According to PBEsol, rhombohedral FeNi3 (space group R-3m) (uniaxial strain ε = -2.4% along [0001]) has an atomic volume of 10.4 Å³/atom. Experimentally, unstrained FeNi3 (Pm-3m) has a volume of 11.14 Å³/atom (diffraction).

According to PBE, rhombohedral Ga4Ni3Pt (space group R3) (+1.5% equibiaxial strain in (0001), other strain components zero) has a nearest-neighbor distance averaged over all atoms of 2.466 angstrom, a minimum first-shell distance around Ni of 2.456 angstrom and a longest Ni–X distance (X = first-shell neighbor) of 2.982 angstrom.

According to PBE, RuCoCuAl (space group F-43m) has a formation energy per atom of -0.08 eV per atom.

At the PBEsol level, tetragonal Al5RuW2 (space group P4/mmm) shows a density of electronic states g(E) within roughly 0.2 eV on either side of the Fermi level of 0.558 states/eV per atom.

According to rev-vdW-DF2, GeSi8C3 (space group Cm) has a formation energy per atom of 0.37 eV per atom.

At the GFN1-xTB (tight binding) level, monoclinic ordered AlP0.5As0.5 (space group Cm) shows a Hill-averaged shear modulus GH of 33.65 GPa, an isotropic Young's modulus in the Voigt–Reuss–Hill (VRH) scheme of 86.78 GPa, a Poisson's ratio (Voigt–Reuss–Hill average) of 0.289, a HV (empirical estimate) of 5.082 GPa, a longitudinal acoustic velocity (polycrystalline average) of 6.058 km/s and a vt (polycrystal) of 3.298 km/s.

At the PBEsol level, triclinic V2SrP4O14 (space group P-1) (uniaxial strain ε = +1.5% along [010]) shows a total magnetic moment per atom of 0.19 μB/atom.

According to PBEsol, orthorhombic Ag3Sb (space group Pmmn) ((010) biaxial strain, ε = +1%) has an a-axis length of 4.845 angstrom, a lattice parameter b of 5.850 angstrom, a lattice parameter c of 5.304 angstrom, a mass density of 9.838 g/cm^3, a nearest-neighbor distance averaged over all atoms of 2.916 angstrom and a minimum first-shell distance around Sb of 2.926 angstrom. Experimentally, Ag3Sb (Pmmn) has a = 4.85, b = 5.99, c = 5.24 Å (diffraction, on the paper's own axes). Experimentally, unstrained Ag3Sb (dyscrasite) has a density of 9.74 g/cm³ (given as specific gravity).

At the PBEsol level, monoclinic Al3Ag (space group C2/m) ((001) biaxial strain, ε = +0.8%) (remark: doubtful: the k-mesh, or the interpolation on it, may be too coarse) shows a density of electronic states g(E) within roughly 0.2 eV on either side of the Fermi level of 0.319 states/eV per atom.

According to PBE, HfWVC3 (space group P-3m1) (at 15 GPa) has an atomic volume of 10.1 Å³/atom.

At the rSCAN level, hexagonal ordered Si0.5Ge0.5 (space group P63/mmc) shows a formation energy per atom of 0.48 eV per atom.

At the HSE06@PBE level, trigonal MgBrI (space group P3m1) (uniaxial strain ε = +1.6% along [11-20]) shows a theoretical energy band gap of 4.14 eV.

At the HSE03 level, CsCu2Cl3 (space group Cmcm) shows a theoretical energy band gap of 3.50 eV. In experiments on CsCu2Cl3 (Cmcm), the optical gap is 4.33 eV (film, 90 K, optical absorption).

At the SevenNet-l3i5 (machine-learned potential) level, tetragonal Al4CoRhFe2 (space group P4/mmm) shows a formation energy per atom of -0.64 eV per atom.

At the MS2 level, cubic Al2RhLi (space group Fm-3m) (remark: doubtful: it includes the strain energy of another functional's geometry) shows a formation energy per atom of -0.67 eV per atom.

According to r2SCAN, monoclinic Hf2N2O (space group Cc) has an atomic volume of 12.4 Å³/atom.

At the PBE level, monoclinic ordered Ga0.25Al0.75N (space group Cm) ((001) biaxial strain, ε = -0.5%) shows a CBM effective mass of 0.28 m0.

At the PBE level, cubic ordered Mg0.75Zn0.25O (space group Pm-3m) ((001) biaxial strain, ε = +2%) shows a mass density of 4.203 g/cm^3, a nearest-neighbor distance averaged over all atoms of 2.104 angstrom, a minimum first-shell distance around O of 2.104 angstrom, a longest O–X distance (X = first-shell neighbor) of 2.179 angstrom and a lattice strain perpendicular to the (001) planes of -1.510 %.

At the HSE06@PBE level, trigonal La2O2Se (space group P-3m1) ((10-10) biaxial strain, ε = +1%) shows a theoretical direct band gap of 3.848 eV.

According to r2SCAN, Ca2HfVO6 (space group P4/mmm) has a DOS at EF of 0.189 states/eV per atom and a spin polarization ratio near the Fermi energy of 100 %.

At the MS2 level, orthorhombic Bi4O4TeSe (space group Cmmm) (remark: doubtful: it includes the strain energy of another functional's geometry) shows a formation energy per atom of -1.03 eV per atom.

At the HSE06+D3(BJ) level, trigonal Mg2SiO4 (space group P-3m1) (+3% equibiaxial strain in (10-10), other strain components zero) shows a theoretical energy band gap of 6.10 eV. Experimentally, unstrained Mg2SiO4 (forsterite, olivine, Pnma) has a band gap of 8.8 eV (approximate).

According to r2SCAN, B11 AgTi has an a-axis length of 2.901 angstrom, a lattice parameter c of 8.146 angstrom, a mass density of 7.543 g/cm^3, a nearest-neighbor distance averaged over all atoms of 2.846 angstrom, a minimum first-shell distance around Ag of 2.901 angstrom and a longest Ag–X distance (X = first-shell neighbor) of 2.928 angstrom. Measurements on it find a = 2.903 Å.

According to PBE, wurtzite BSb has an average high-frequency dielectric constant of 10.94 and a long-wavelength index of refraction (isotropic average) of 3.307.

At the PBEsol level, monoclinic Cr2Cs4S5 (space group Cm) (remark: doubtful) shows a hole effective mass mh* harmonically averaged over directions of 4.313 m0.

According to GFN1-xTB (tight binding), rhombohedral ordered Ge0.25Si0.75 (space group R-3m) has an atomic volume of 22.5 Å³/atom.

According to PET-MAD-S 1.6 (machine-learned potential), monoclinic WNb3O8 (space group P2/m) has a B0 of 234 GPa.

At the MACE-MPA-0 (machine-learned potential) level, hexagonal ZnSiN2 (space group P-6m2) shows a C44 of 162.5 GPa.

According to PET-OMAD-S (machine-learned potential), cubic NiSi2 (space group Fm-3m) (uniaxial strain ε = -4.5% along [001]) has a lowest zone-centre optic mode frequency (negative when imaginary) of 299.4 cm⁻¹.

At the HSE06@PBE level, monoclinic GeSi2O6 (space group C2) (-2.25% equibiaxial strain in (100), other strain components zero) shows a theoretical direct band gap of 6.515 eV.

According to PBE, Li2PdH4 (space group I4/mmm) has a CBM effective mass of 0.35 m0.

According to PBE, Co3Cu3Al2 (space group R-3m) has a total magnetic moment per atom of 0.50 μB/atom.